DFT results

| crystal | space group | case | functional | remark | result | expt. |
|---|---|---|---|---|---|---|
| ZrSn2S6 (zirconium tin sulfide) | - | two-dimensional (2D) nanosheet | DFT-PBE | - | valence band maximum below the vacuum level 6.72 eV | - |
| tetragonal ZnFeSe2 (zinc iron selenide) | P-4m2 | - | rev-vdW-DF2 | not the ground state | mass per unit volume 5.334 g/cm3; ⟨d_NN⟩ 2.499 angstrom; cell length a 3.981 angstrom; cell parameter along the c axis 5.483 angstrom; ⟨d⟩ from the Zn site to its 8 NNs 2.657 angstrom | - |
| monoclinic Sn4Pb2S3Se3 | Pm | -0.5% uniaxial strain parallel to [001] | rSCAN | - | mean atomic volume 27.2 Å³/atom | - |
| NaC12 (sodium carbide) | - | two-dimensional (2D) nanosheet | DFT-PBE | doubtful | N(E) within ~0.2 eV of E_F 0.094 states/eV per atom | - |
| hexagonal Ta5Si3 | - | - | PET-OMat-S (machine-learned potential) | - | mean atomic volume 16.1 Å³/atom | Ta5Si3 (I4/mcm): volume = 15.76 Å³/atom (diffraction) |
| tetragonal TaMoC2 (tantalum molybdenum carbide) | P4/mmm | - | MACE-MPA-0 (machine-learned potential) | - | mean atomic volume 10.9 Å³/atom | - |
| orthorhombic TaTiGeSi3 | C222 | ε_biax = -4.5% in the (010) plane | DFT-PBEsol | - | mean atomic volume 13.4 Å³/atom | - |
| P3-type VNaS2 | - | - | DFT-PBEsol | - | E_form -1.03 eV atom⁻¹ | - |
| rhombohedral Zr-Au compound Zr3Au4 | R-3 | - | SevenNet-0 (machine-learned potential) | - | VRH shear modulus G 17.62 GPa; Hill Young's modulus E_H 50.72 GPa; elastic constant C11 166.4 GPa; elastic constant C12 137.3 GPa; elastic constant C13 118.1 GPa; elastic constant C33 169.8 GPa | - |
| Bi2Te3-type In2Te3 | R-3m | - | PET-OMAD-S (machine-learned potential) | doubtful: it includes the strain energy of another functional's geometry | E_form -0.25 eV atom⁻¹ | In2Te3 (cubic, F-43m): formation enthalpy = -191 kJ/mol, or -0.396 eV/atom |
| MoGe2 | Pnma | - | DFT-PBE | - | mean atomic volume 16.0 Å³/atom | volume = 15.65 Å³/atom (diffraction) |
| trigonal In2PAs | P3m1 | P3m1 chemical order, 38% hetero-pairs | PET-OMat-S (machine-learned potential) | - | relative energy taking the P3m1 atomic ordering with 25% unlike-species pairs as zero 0.114 meV per atom | - |
| monoclinic Co-Cu-Al compound CoCu3Al8 | C2 | ε_biax = +1.5% in the (001) plane | DFT-PBE | - | N(E) within ~0.4 eV of E_F 0.397 states/eV per atom | - |
| ilmenite BiNaO3 | R-3 | under +5.4% shear between [11-20] and [1-100] | DFT-PBEsol | - | elastic strain energy 5.044 meV per atom; τ 2.049 GPa | - |
| tetragonal K3ZnCl5 (potassium zinc chloride) | I4/mcm | - | DFT (LDA) | - | harmonic average of the effective mass of holes over crystal directions 2.442 m_0 | - |
| tetragonal Cu2MnHfF8 (copper manganese hafnium fluoride) | I-4 | - | DFT-r2SCAN | - | computed k-mesh bandgap (can be wider than the actual bandgap, values under 0.1 eV given as 0) 0.75 eV | - |